1. orthorhombic PbSn2CdTe4 [Pmm2, No. 25]: mBEEF (remark: doubtful: it includes the strain energy of another functional's geometry) ΔEf -0.29 eV atom⁻¹
2. trigonal Al3HfRh8 [P3m1, No. 156]: r2SCAN+rVV10+SOC density of states within about 0.4 eV of the Fermi energy 0.788 states/eV per atom
3. La5Ga4 [C2/m]: r²SCAN volume 28.6 Å^3/atom
4. Cr6C5 [C2/m]: HSE06 ΔEf 0.59 eV atom⁻¹
5. orthorhombic SnI3F [Pnma, No. 62], at a pressure of 4.5 GPa: PET-OMat-S+D3(BJ) (machine-learned potential) volume 29.1 Å^3/atom
6. tetragonal PbGeS2 [P4/mmm, No. 123]: HSE06 (remark: doubtful: it includes the strain energy of another functional's geometry) ΔEf -0.24 eV atom⁻¹
7. tetragonal BaFe2Se4 [I4/m, No. 87], +1.5% (001) biaxial strain: r2SCAN+rVV10 (remark: not the ground state) density of states within about 0.2 eV of the Fermi energy 0.368 states/eV per atom, spin polarisation in the vicinity of the Fermi level 90.65 %, largest local magnetic moment (spin contribution) 2.647 μ_B [expt.: BaFe2Se4 (I4/m): ordered moment 2.09 μB (for Fe, at 2 K, by neutron diffraction, on a powder)]
8. CuO [R3m]: PBEsol+D3(BJ) volume 10.8 Å^3/atom [expt.: CuO (C2/c): volume 10.11 Å³/atom (diffraction)]